{"formula": "Cs2ZnSnTe4", "sg": "C2/c", "case": "temperature: 300", "xc": "Boltzmann equation in PET-MAD, on a structure that the potential relaxed and DFT didn't", "directionally averaged lattice contribution to the thermal conductivity at 300 K (MLFF + BTE) [W/m-K]": 0.27, "largest principal value of the lattice thermal conductivity tensor at 300 K (machine learning interatomic potential, phonon BTE) [W/m-K]": 0.32, "lowest directional lattice thermal conductivity at 300 K from the Boltzmann transport equation with a machine-learning interatomic potential [W/m-K]": 0.18, "κph anisotropy ratio (max/min, 300 K, MLFF + BTE)": 1.76, "mean phonon thermal conductivity κph at 300 K for isotopically pure material (Boltzmann transport, machine-learned force field) [W/m-K]": 0.27, "mode-averaged relative phonon linewidth ⟨Γ/ω⟩ (MLFF + BTE, 300 K) [%]": 5.38}
{"formula": "SnPb₇Cs₈O₁₂", "sg": "R3", "case": "temperature: 300", "xc": "Boltzmann equation in PET-MAD, on a structure that the potential relaxed and DFT didn't", "directionally averaged lattice contribution to the thermal conductivity at 300 K (MLFF + BTE) [W/m-K]": 0.81, "largest principal value of the lattice thermal conductivity tensor at 300 K (machine learning interatomic potential, phonon BTE) [W/m-K]": 0.82, "lowest directional lattice thermal conductivity at 300 K from the Boltzmann transport equation with a machine-learning interatomic potential [W/m-K]": 0.81, "κph anisotropy ratio (max/min, 300 K, MLFF + BTE)": 1.01, "mean phonon thermal conductivity κph at 300 K for isotopically pure material (Boltzmann transport, machine-learned force field) [W/m-K]": 0.81, "mode-averaged relative phonon linewidth ⟨Γ/ω⟩ (MLFF + BTE, 300 K) [%]": 6.33}
{"formula": "Mg2Al3CrO8", "sg": "R-3m", "case": "temperature: 300", "xc": "Boltzmann equation in PET-OMat, on a structure that the potential relaxed and DFT didn't", "directionally averaged lattice contribution to the thermal conductivity at 300 K (MLFF + BTE) [W/m-K]": 32.36, "largest principal value of the lattice thermal conductivity tensor at 300 K (machine learning interatomic potential, phonon BTE) [W/m-K]": 40.03, "lowest directional lattice thermal conductivity at 300 K from the Boltzmann transport equation with a machine-learning interatomic potential [W/m-K]": 28.53, "κph anisotropy ratio (max/min, 300 K, MLFF + BTE)": 1.40, "mean phonon thermal conductivity κph at 300 K for isotopically pure material (Boltzmann transport, machine-learned force field) [W/m-K]": 32.78, "mode-averaged relative phonon linewidth ⟨Γ/ω⟩ (MLFF + BTE, 300 K) [%]": 0.76}
{"formula": "BeZn₃Se₄", "sg": "P4̄3m", "case": "temperature: 300", "xc": "Boltzmann equation in PET-MAD, on a structure that the potential relaxed and DFT didn't", "directionally averaged lattice contribution to the thermal conductivity at 300 K (MLFF + BTE) [W/m-K]": 17.95, "largest principal value of the lattice thermal conductivity tensor at 300 K (machine learning interatomic potential, phonon BTE) [W/m-K]": 17.95, "lowest directional lattice thermal conductivity at 300 K from the Boltzmann transport equation with a machine-learning interatomic potential [W/m-K]": 17.95, "κph anisotropy ratio (max/min, 300 K, MLFF + BTE)": 1.00, "mean phonon thermal conductivity κph at 300 K for isotopically pure material (Boltzmann transport, machine-learned force field) [W/m-K]": 19.39, "mode-averaged relative phonon linewidth ⟨Γ/ω⟩ (MLFF + BTE, 300 K) [%]": 0.62}
{"formula": "OsTe2", "sg": "P-31m", "case": "temperature: 300", "xc": "Boltzmann equation in PET-MAD, on a structure that the potential relaxed and DFT didn't", "directionally averaged lattice contribution to the thermal conductivity at 300 K (MLFF + BTE) [W/m-K]": 7.57, "largest principal value of the lattice thermal conductivity tensor at 300 K (machine learning interatomic potential, phonon BTE) [W/m-K]": 9.16, "lowest directional lattice thermal conductivity at 300 K from the Boltzmann transport equation with a machine-learning interatomic potential [W/m-K]": 6.77, "κph anisotropy ratio (max/min, 300 K, MLFF + BTE)": 1.35, "mean phonon thermal conductivity κph at 300 K for isotopically pure material (Boltzmann transport, machine-learned force field) [W/m-K]": 7.84, "mode-averaged relative phonon linewidth ⟨Γ/ω⟩ (MLFF + BTE, 300 K) [%]": 0.49}
{"formula": "Be2GeO4", "sg": "R-3", "case": "temperature: 300", "xc": "Boltzmann equation in PET-MAD, on a structure that the potential relaxed and DFT didn't", "directionally averaged lattice contribution to the thermal conductivity at 300 K (MLFF + BTE) [W/m-K]": 30.50, "largest principal value of the lattice thermal conductivity tensor at 300 K (machine learning interatomic potential, phonon BTE) [W/m-K]": 39.77, "lowest directional lattice thermal conductivity at 300 K from the Boltzmann transport equation with a machine-learning interatomic potential [W/m-K]": 25.86, "κph anisotropy ratio (max/min, 300 K, MLFF + BTE)": 1.54, "mean phonon thermal conductivity κph at 300 K for isotopically pure material (Boltzmann transport, machine-learned force field) [W/m-K]": 32.05, "mode-averaged relative phonon linewidth ⟨Γ/ω⟩ (MLFF + BTE, 300 K) [%]": 0.40}
{"formula": "TaAg₃Te₄", "sg": "P4̄3m", "case": "temperature: 300", "xc": "Boltzmann equation in PET-MAD, on a structure that the potential relaxed and DFT didn't", "directionally averaged lattice contribution to the thermal conductivity at 300 K (MLFF + BTE) [W/m-K]": 0.70, "largest principal value of the lattice thermal conductivity tensor at 300 K (machine learning interatomic potential, phonon BTE) [W/m-K]": 0.70, "lowest directional lattice thermal conductivity at 300 K from the Boltzmann transport equation with a machine-learning interatomic potential [W/m-K]": 0.70, "κph anisotropy ratio (max/min, 300 K, MLFF + BTE)": 1.00, "mean phonon thermal conductivity κph at 300 K for isotopically pure material (Boltzmann transport, machine-learned force field) [W/m-K]": 0.70, "mode-averaged relative phonon linewidth ⟨Γ/ω⟩ (MLFF + BTE, 300 K) [%]": 4.92}
{"formula": "Al₃NaCs₂Te₆", "sg": "C2/c", "case": "temperature: 300", "xc": "Boltzmann equation in PET-MAD, on a structure that the potential relaxed and DFT didn't", "directionally averaged lattice contribution to the thermal conductivity at 300 K (MLFF + BTE) [W/m-K]": 0.40, "largest principal value of the lattice thermal conductivity tensor at 300 K (machine learning interatomic potential, phonon BTE) [W/m-K]": 0.51, "lowest directional lattice thermal conductivity at 300 K from the Boltzmann transport equation with a machine-learning interatomic potential [W/m-K]": 0.29, "κph anisotropy ratio (max/min, 300 K, MLFF + BTE)": 1.79, "mean phonon thermal conductivity κph at 300 K for isotopically pure material (Boltzmann transport, machine-learned force field) [W/m-K]": 0.41, "mode-averaged relative phonon linewidth ⟨Γ/ω⟩ (MLFF + BTE, 300 K) [%]": 2.70}
{"formula": "PbIn₃Ni₄Zr₄Li₃", "sg": "R3m", "case": "temperature: 300", "xc": "Boltzmann equation in PET-OMat, on a structure that the potential relaxed and DFT didn't", "directionally averaged lattice contribution to the thermal conductivity at 300 K (MLFF + BTE) [W/m-K]": 5.14, "largest principal value of the lattice thermal conductivity tensor at 300 K (machine learning interatomic potential, phonon BTE) [W/m-K]": 5.63, "lowest directional lattice thermal conductivity at 300 K from the Boltzmann transport equation with a machine-learning interatomic potential [W/m-K]": 4.16, "κph anisotropy ratio (max/min, 300 K, MLFF + BTE)": 1.35, "mean phonon thermal conductivity κph at 300 K for isotopically pure material (Boltzmann transport, machine-learned force field) [W/m-K]": 5.33, "mode-averaged relative phonon linewidth ⟨Γ/ω⟩ (MLFF + BTE, 300 K) [%]": 0.60}
{"formula": "PdCuO₂", "sg": "I4₁22", "case": "temperature: 300", "xc": "Boltzmann equation in PET-MAD, on a structure that the potential relaxed and DFT didn't", "directionally averaged lattice contribution to the thermal conductivity at 300 K (MLFF + BTE) [W/m-K]": 33.48, "largest principal value of the lattice thermal conductivity tensor at 300 K (machine learning interatomic potential, phonon BTE) [W/m-K]": 33.92, "lowest directional lattice thermal conductivity at 300 K from the Boltzmann transport equation with a machine-learning interatomic potential [W/m-K]": 33.27, "κph anisotropy ratio (max/min, 300 K, MLFF + BTE)": 1.02, "mean phonon thermal conductivity κph at 300 K for isotopically pure material (Boltzmann transport, machine-learned force field) [W/m-K]": 34.89, "mode-averaged relative phonon linewidth ⟨Γ/ω⟩ (MLFF + BTE, 300 K) [%]": 0.90}
{"formula": "CuK₂O₂", "sg": "Immm", "case": "temperature: 300", "xc": "Boltzmann equation in PET-MAD, on a structure that the potential relaxed and DFT didn't", "directionally averaged lattice contribution to the thermal conductivity at 300 K (MLFF + BTE) [W/m-K]": 3.53, "largest principal value of the lattice thermal conductivity tensor at 300 K (machine learning interatomic potential, phonon BTE) [W/m-K]": 6.42, "lowest directional lattice thermal conductivity at 300 K from the Boltzmann transport equation with a machine-learning interatomic potential [W/m-K]": 1.49, "κph anisotropy ratio (max/min, 300 K, MLFF + BTE)": 4.32, "mean phonon thermal conductivity κph at 300 K for isotopically pure material (Boltzmann transport, machine-learned force field) [W/m-K]": 3.54, "mode-averaged relative phonon linewidth ⟨Γ/ω⟩ (MLFF + BTE, 300 K) [%]": 5.56}
{"formula": "VAlGaO₄F", "sg": "C2/m", "case": "temperature: 300", "xc": "Boltzmann equation in PET-OMat, on a structure that the potential relaxed and DFT didn't", "directionally averaged lattice contribution to the thermal conductivity at 300 K (MLFF + BTE) [W/m-K]": 9.78, "largest principal value of the lattice thermal conductivity tensor at 300 K (machine learning interatomic potential, phonon BTE) [W/m-K]": 18.75, "lowest directional lattice thermal conductivity at 300 K from the Boltzmann transport equation with a machine-learning interatomic potential [W/m-K]": 3.40, "κph anisotropy ratio (max/min, 300 K, MLFF + BTE)": 5.52, "mean phonon thermal conductivity κph at 300 K for isotopically pure material (Boltzmann transport, machine-learned force field) [W/m-K]": 9.83, "mode-averaged relative phonon linewidth ⟨Γ/ω⟩ (MLFF + BTE, 300 K) [%]": 1.51}
{"formula": "ordered Mg₁.₅Cd₁.₅Sb₂", "sg": "Pa3̄", "case": "temperature: 300", "xc": "Boltzmann equation in PET-MAD, on a structure that the potential relaxed and DFT didn't", "directionally averaged lattice contribution to the thermal conductivity at 300 K (MLFF + BTE) [W/m-K]": 0.55, "largest principal value of the lattice thermal conductivity tensor at 300 K (machine learning interatomic potential, phonon BTE) [W/m-K]": 0.55, "lowest directional lattice thermal conductivity at 300 K from the Boltzmann transport equation with a machine-learning interatomic potential [W/m-K]": 0.55, "κph anisotropy ratio (max/min, 300 K, MLFF + BTE)": 1.00, "mean phonon thermal conductivity κph at 300 K for isotopically pure material (Boltzmann transport, machine-learned force field) [W/m-K]": 0.55, "mode-averaged relative phonon linewidth ⟨Γ/ω⟩ (MLFF + BTE, 300 K) [%]": 6.68}
{"formula": "VO₂", "sg": "Pnma", "case": "temperature: 300", "experimental value": "VO2 (P21/c): thermal conductivity = 3.5 W/(m K) (polycrystal, 99% dense, 295 K, laser flash)", "xc": "Boltzmann equation in PET-OMat, on a structure that the potential relaxed and DFT didn't", "directionally averaged lattice contribution to the thermal conductivity at 300 K (MLFF + BTE) [W/m-K]": 10.99, "largest principal value of the lattice thermal conductivity tensor at 300 K (machine learning interatomic potential, phonon BTE) [W/m-K]": 15.74, "lowest directional lattice thermal conductivity at 300 K from the Boltzmann transport equation with a machine-learning interatomic potential [W/m-K]": 7.95, "κph anisotropy ratio (max/min, 300 K, MLFF + BTE)": 1.98, "mean phonon thermal conductivity κph at 300 K for isotopically pure material (Boltzmann transport, machine-learned force field) [W/m-K]": 11.00, "mode-averaged relative phonon linewidth ⟨Γ/ω⟩ (MLFF + BTE, 300 K) [%]": 2.78}
{"formula": "VAuCu₂Se₄", "sg": "P3₁", "case": "temperature: 300", "xc": "Boltzmann equation in PET-MAD, on a structure that the potential relaxed and DFT didn't", "directionally averaged lattice contribution to the thermal conductivity at 300 K (MLFF + BTE) [W/m-K]": 0.81, "largest principal value of the lattice thermal conductivity tensor at 300 K (machine learning interatomic potential, phonon BTE) [W/m-K]": 1.04, "lowest directional lattice thermal conductivity at 300 K from the Boltzmann transport equation with a machine-learning interatomic potential [W/m-K]": 0.70, "κph anisotropy ratio (max/min, 300 K, MLFF + BTE)": 1.49, "mean phonon thermal conductivity κph at 300 K for isotopically pure material (Boltzmann transport, machine-learned force field) [W/m-K]": 0.81, "mode-averaged relative phonon linewidth ⟨Γ/ω⟩ (MLFF + BTE, 300 K) [%]": 3.58}
{"formula": "GaCdBaKTe₄", "sg": "C2/c", "case": "temperature: 300", "xc": "Boltzmann equation in PET-MAD, on a structure that the potential relaxed and DFT didn't", "directionally averaged lattice contribution to the thermal conductivity at 300 K (MLFF + BTE) [W/m-K]": 0.33, "largest principal value of the lattice thermal conductivity tensor at 300 K (machine learning interatomic potential, phonon BTE) [W/m-K]": 0.37, "lowest directional lattice thermal conductivity at 300 K from the Boltzmann transport equation with a machine-learning interatomic potential [W/m-K]": 0.29, "κph anisotropy ratio (max/min, 300 K, MLFF + BTE)": 1.31, "mean phonon thermal conductivity κph at 300 K for isotopically pure material (Boltzmann transport, machine-learned force field) [W/m-K]": 0.33, "mode-averaged relative phonon linewidth ⟨Γ/ω⟩ (MLFF + BTE, 300 K) [%]": 6.68}
{"formula": "W₂VLa₂TlO₁₂", "sg": "C2/c", "case": "temperature: 300", "xc": "Boltzmann equation in PET-MAD, on a structure that the potential relaxed and DFT didn't", "directionally averaged lattice contribution to the thermal conductivity at 300 K (MLFF + BTE) [W/m-K]": 0.77, "largest principal value of the lattice thermal conductivity tensor at 300 K (machine learning interatomic potential, phonon BTE) [W/m-K]": 0.87, "lowest directional lattice thermal conductivity at 300 K from the Boltzmann transport equation with a machine-learning interatomic potential [W/m-K]": 0.72, "κph anisotropy ratio (max/min, 300 K, MLFF + BTE)": 1.21, "mean phonon thermal conductivity κph at 300 K for isotopically pure material (Boltzmann transport, machine-learned force field) [W/m-K]": 0.77, "mode-averaged relative phonon linewidth ⟨Γ/ω⟩ (MLFF + BTE, 300 K) [%]": 6.66}
{"formula": "CuScGa2O2N2", "sg": "P-3m1", "case": "temperature: 300", "xc": "Boltzmann equation in PET-MAD, on a structure that the potential relaxed and DFT didn't", "directionally averaged lattice contribution to the thermal conductivity at 300 K (MLFF + BTE) [W/m-K]": 37.50, "largest principal value of the lattice thermal conductivity tensor at 300 K (machine learning interatomic potential, phonon BTE) [W/m-K]": 42.16, "lowest directional lattice thermal conductivity at 300 K from the Boltzmann transport equation with a machine-learning interatomic potential [W/m-K]": 28.18, "κph anisotropy ratio (max/min, 300 K, MLFF + BTE)": 1.50, "mean phonon thermal conductivity κph at 300 K for isotopically pure material (Boltzmann transport, machine-learned force field) [W/m-K]": 39.21, "mode-averaged relative phonon linewidth ⟨Γ/ω⟩ (MLFF + BTE, 300 K) [%]": 0.92}
{"formula": "MgSiN2", "sg": "Pna21", "case": "temperature: 300", "xc": "Boltzmann equation in PET-MAD, on a structure that the potential relaxed and DFT didn't", "directionally averaged lattice contribution to the thermal conductivity at 300 K (MLFF + BTE) [W/m-K]": 50.09, "largest principal value of the lattice thermal conductivity tensor at 300 K (machine learning interatomic potential, phonon BTE) [W/m-K]": 51.66, "lowest directional lattice thermal conductivity at 300 K from the Boltzmann transport equation with a machine-learning interatomic potential [W/m-K]": 47.51, "κph anisotropy ratio (max/min, 300 K, MLFF + BTE)": 1.09, "mean phonon thermal conductivity κph at 300 K for isotopically pure material (Boltzmann transport, machine-learned force field) [W/m-K]": 52.27, "mode-averaged relative phonon linewidth ⟨Γ/ω⟩ (MLFF + BTE, 300 K) [%]": 0.45}
{"formula": "AlSbO₄", "sg": "Cmmm", "case": "temperature: 300", "xc": "Boltzmann equation in PET-MAD, on a structure that the potential relaxed and DFT didn't", "directionally averaged lattice contribution to the thermal conductivity at 300 K (MLFF + BTE) [W/m-K]": 41.46, "largest principal value of the lattice thermal conductivity tensor at 300 K (machine learning interatomic potential, phonon BTE) [W/m-K]": 53.31, "lowest directional lattice thermal conductivity at 300 K from the Boltzmann transport equation with a machine-learning interatomic potential [W/m-K]": 25.99, "κph anisotropy ratio (max/min, 300 K, MLFF + BTE)": 2.05, "mean phonon thermal conductivity κph at 300 K for isotopically pure material (Boltzmann transport, machine-learned force field) [W/m-K]": 41.88, "mode-averaged relative phonon linewidth ⟨Γ/ω⟩ (MLFF + BTE, 300 K) [%]": 0.79}
{"formula": "NiSO₄", "sg": "Cmcm", "case": "temperature: 300", "xc": "Boltzmann equation in PET-OMat, on a structure that the potential relaxed and DFT didn't", "directionally averaged lattice contribution to the thermal conductivity at 300 K (MLFF + BTE) [W/m-K]": 7.49, "largest principal value of the lattice thermal conductivity tensor at 300 K (machine learning interatomic potential, phonon BTE) [W/m-K]": 9.12, "lowest directional lattice thermal conductivity at 300 K from the Boltzmann transport equation with a machine-learning interatomic potential [W/m-K]": 6.04, "κph anisotropy ratio (max/min, 300 K, MLFF + BTE)": 1.51, "mean phonon thermal conductivity κph at 300 K for isotopically pure material (Boltzmann transport, machine-learned force field) [W/m-K]": 7.61, "mode-averaged relative phonon linewidth ⟨Γ/ω⟩ (MLFF + BTE, 300 K) [%]": 1.54}
{"formula": "AlNbO4", "sg": "I41md", "case": "temperature: 300", "experimental value": "AlNbO4 (C2/m): thermal conductivity = 2 W/(m K) (polycrystal, 90.6% dense, 298 K, laser flash with DSC heat capacity)", "xc": "Boltzmann equation in PET-MAD, on a structure that the potential relaxed and DFT didn't", "directionally averaged lattice contribution to the thermal conductivity at 300 K (MLFF + BTE) [W/m-K]": 6.01, "largest principal value of the lattice thermal conductivity tensor at 300 K (machine learning interatomic potential, phonon BTE) [W/m-K]": 6.04, "lowest directional lattice thermal conductivity at 300 K from the Boltzmann transport equation with a machine-learning interatomic potential [W/m-K]": 6.00, "κph anisotropy ratio (max/min, 300 K, MLFF + BTE)": 1.01, "mean phonon thermal conductivity κph at 300 K for isotopically pure material (Boltzmann transport, machine-learned force field) [W/m-K]": 6.01, "mode-averaged relative phonon linewidth ⟨Γ/ω⟩ (MLFF + BTE, 300 K) [%]": 3.44}
{"formula": "TaCu₃Te₃S", "sg": "R3m", "case": "temperature: 300", "xc": "Boltzmann equation in PET-MAD, on a structure that the potential relaxed and DFT didn't", "directionally averaged lattice contribution to the thermal conductivity at 300 K (MLFF + BTE) [W/m-K]": 5.02, "largest principal value of the lattice thermal conductivity tensor at 300 K (machine learning interatomic potential, phonon BTE) [W/m-K]": 5.06, "lowest directional lattice thermal conductivity at 300 K from the Boltzmann transport equation with a machine-learning interatomic potential [W/m-K]": 5.00, "κph anisotropy ratio (max/min, 300 K, MLFF + BTE)": 1.01, "mean phonon thermal conductivity κph at 300 K for isotopically pure material (Boltzmann transport, machine-learned force field) [W/m-K]": 5.10, "mode-averaged relative phonon linewidth ⟨Γ/ω⟩ (MLFF + BTE, 300 K) [%]": 2.00}
{"formula": "InMnRb₆O₆", "sg": "P2₁", "case": "temperature: 300", "xc": "Boltzmann equation in PET-OMat, on a structure that the potential relaxed and DFT didn't", "remark": "without scattering by spins", "directionally averaged lattice contribution to the thermal conductivity at 300 K (MLFF + BTE) [W/m-K]": 0.49, "largest principal value of the lattice thermal conductivity tensor at 300 K (machine learning interatomic potential, phonon BTE) [W/m-K]": 0.64, "lowest directional lattice thermal conductivity at 300 K from the Boltzmann transport equation with a machine-learning interatomic potential [W/m-K]": 0.39, "κph anisotropy ratio (max/min, 300 K, MLFF + BTE)": 1.65, "mean phonon thermal conductivity κph at 300 K for isotopically pure material (Boltzmann transport, machine-learned force field) [W/m-K]": 0.49, "BTE-calculated a-axis lattice thermal conductivity κL at T = 300 K using a machine learning potential (MLP) [W/m-K]": 0.60}
{"formula": "ScTlTe₂", "sg": "P6₃/mmc", "case": "temperature: 300", "xc": "Boltzmann equation in PET-MAD, on a structure that the potential relaxed and DFT didn't", "directionally averaged lattice contribution to the thermal conductivity at 300 K (MLFF + BTE) [W/m-K]": 1.12, "largest principal value of the lattice thermal conductivity tensor at 300 K (machine learning interatomic potential, phonon BTE) [W/m-K]": 1.36, "lowest directional lattice thermal conductivity at 300 K from the Boltzmann transport equation with a machine-learning interatomic potential [W/m-K]": 0.65, "κph anisotropy ratio (max/min, 300 K, MLFF + BTE)": 2.10, "mean phonon thermal conductivity κph at 300 K for isotopically pure material (Boltzmann transport, machine-learned force field) [W/m-K]": 1.12, "mode-averaged relative phonon linewidth ⟨Γ/ω⟩ (MLFF + BTE, 300 K) [%]": 3.88}
{"formula": "Zr₂La₂O₇", "sg": "Fd3̄m", "case": "temperature: 300", "experimental value": "thermal conductivity = 1.56 W/(m K) (pyrochlore)", "xc": "Boltzmann equation in PET-MAD, on a structure that the potential relaxed and DFT didn't", "directionally averaged lattice contribution to the thermal conductivity at 300 K (MLFF + BTE) [W/m-K]": 2.26, "largest principal value of the lattice thermal conductivity tensor at 300 K (machine learning interatomic potential, phonon BTE) [W/m-K]": 2.26, "lowest directional lattice thermal conductivity at 300 K from the Boltzmann transport equation with a machine-learning interatomic potential [W/m-K]": 2.26, "κph anisotropy ratio (max/min, 300 K, MLFF + BTE)": 1.00, "mean phonon thermal conductivity κph at 300 K for isotopically pure material (Boltzmann transport, machine-learned force field) [W/m-K]": 2.27, "mode-averaged relative phonon linewidth ⟨Γ/ω⟩ (MLFF + BTE, 300 K) [%]": 5.02}
{"formula": "LaGaB₂O₆", "sg": "R3̄", "case": "temperature: 300", "xc": "Boltzmann equation in PET-MAD, on a structure that the potential relaxed and DFT didn't", "directionally averaged lattice contribution to the thermal conductivity at 300 K (MLFF + BTE) [W/m-K]": 1.99, "largest principal value of the lattice thermal conductivity tensor at 300 K (machine learning interatomic potential, phonon BTE) [W/m-K]": 2.22, "lowest directional lattice thermal conductivity at 300 K from the Boltzmann transport equation with a machine-learning interatomic potential [W/m-K]": 1.54, "κph anisotropy ratio (max/min, 300 K, MLFF + BTE)": 1.44, "mean phonon thermal conductivity κph at 300 K for isotopically pure material (Boltzmann transport, machine-learned force field) [W/m-K]": 2.02, "mode-averaged relative phonon linewidth ⟨Γ/ω⟩ (MLFF + BTE, 300 K) [%]": 5.73}
{"formula": "LaAg₂TlO₄", "sg": "P3̄m1", "case": "temperature: 300, grain: 50", "xc": "Boltzmann equation in PET-MAD, on a structure that the potential relaxed and DFT didn't", "directionally averaged lattice contribution to the thermal conductivity at 300 K (MLFF + BTE) [W/m-K]": 2.88, "largest principal value of the lattice thermal conductivity tensor at 300 K (machine learning interatomic potential, phonon BTE) [W/m-K]": 3.24, "lowest directional lattice thermal conductivity at 300 K from the Boltzmann transport equation with a machine-learning interatomic potential [W/m-K]": 2.70, "κph anisotropy ratio (max/min, 300 K, MLFF + BTE)": 1.20, "mean phonon thermal conductivity κph at 300 K for isotopically pure material (Boltzmann transport, machine-learned force field) [W/m-K]": 2.89, "mode-averaged relative phonon linewidth ⟨Γ/ω⟩ (MLFF + BTE, 300 K) [%]": 3.95}
{"formula": "ordered Mg₀.₂₅Zn₀.₇₅O", "sg": "P4̄3m", "case": "temperature: 300, grain: 20", "xc": "Boltzmann equation in PET-MAD, on a structure that the potential relaxed and DFT didn't", "directionally averaged lattice contribution to the thermal conductivity at 300 K (MLFF + BTE) [W/m-K]": 38.75, "largest principal value of the lattice thermal conductivity tensor at 300 K (machine learning interatomic potential, phonon BTE) [W/m-K]": 38.75, "lowest directional lattice thermal conductivity at 300 K from the Boltzmann transport equation with a machine-learning interatomic potential [W/m-K]": 38.75, "κph anisotropy ratio (max/min, 300 K, MLFF + BTE)": 1.00, "mean phonon thermal conductivity κph at 300 K for isotopically pure material (Boltzmann transport, machine-learned force field) [W/m-K]": 42.32, "mode-averaged relative phonon linewidth ⟨Γ/ω⟩ (MLFF + BTE, 300 K) [%]": 0.95}
{"formula": "Ac₃Al₄LaO₁₂", "sg": "R3̄m", "case": "temperature: 300, grain: 20", "xc": "Boltzmann equation in PET-MAD, on a structure that the potential relaxed and DFT didn't", "directionally averaged lattice contribution to the thermal conductivity at 300 K (MLFF + BTE) [W/m-K]": 10.71, "largest principal value of the lattice thermal conductivity tensor at 300 K (machine learning interatomic potential, phonon BTE) [W/m-K]": 11.15, "lowest directional lattice thermal conductivity at 300 K from the Boltzmann transport equation with a machine-learning interatomic potential [W/m-K]": 9.82, "κph anisotropy ratio (max/min, 300 K, MLFF + BTE)": 1.14, "mean phonon thermal conductivity κph at 300 K for isotopically pure material (Boltzmann transport, machine-learned force field) [W/m-K]": 10.88, "mode-averaged relative phonon linewidth ⟨Γ/ω⟩ (MLFF + BTE, 300 K) [%]": 1.70}
{"formula": "Cs₅SiBiAs₂", "sg": "P2₁/m", "case": "temperature: 300", "xc": "Boltzmann equation in PET-MAD, on a structure that the potential relaxed and DFT didn't", "directionally averaged lattice contribution to the thermal conductivity at 300 K (MLFF + BTE) [W/m-K]": 0.22, "largest principal value of the lattice thermal conductivity tensor at 300 K (machine learning interatomic potential, phonon BTE) [W/m-K]": 0.30, "lowest directional lattice thermal conductivity at 300 K from the Boltzmann transport equation with a machine-learning interatomic potential [W/m-K]": 0.16, "κph anisotropy ratio (max/min, 300 K, MLFF + BTE)": 1.93, "mean phonon thermal conductivity κph at 300 K for isotopically pure material (Boltzmann transport, machine-learned force field) [W/m-K]": 0.24, "mode-averaged relative phonon linewidth ⟨Γ/ω⟩ (MLFF + BTE, 300 K) [%]": 6.52}
{"formula": "CrNdB₄", "sg": "Pbam", "case": "temperature: 300", "xc": "Boltzmann equation in PET-OMat, on a structure that the potential relaxed and DFT didn't", "remark": "without scattering by electrons or spins; metallic, and in good metals electrons carry most of the heat; the lattice part leaves out scattering by electrons, so may be too high", "directionally averaged lattice contribution to the thermal conductivity at 300 K (MLFF + BTE) [W/m-K]": 31.33, "mean phonon thermal conductivity κph at 300 K for isotopically pure material (Boltzmann transport, machine-learned force field) [W/m-K]": 33.79}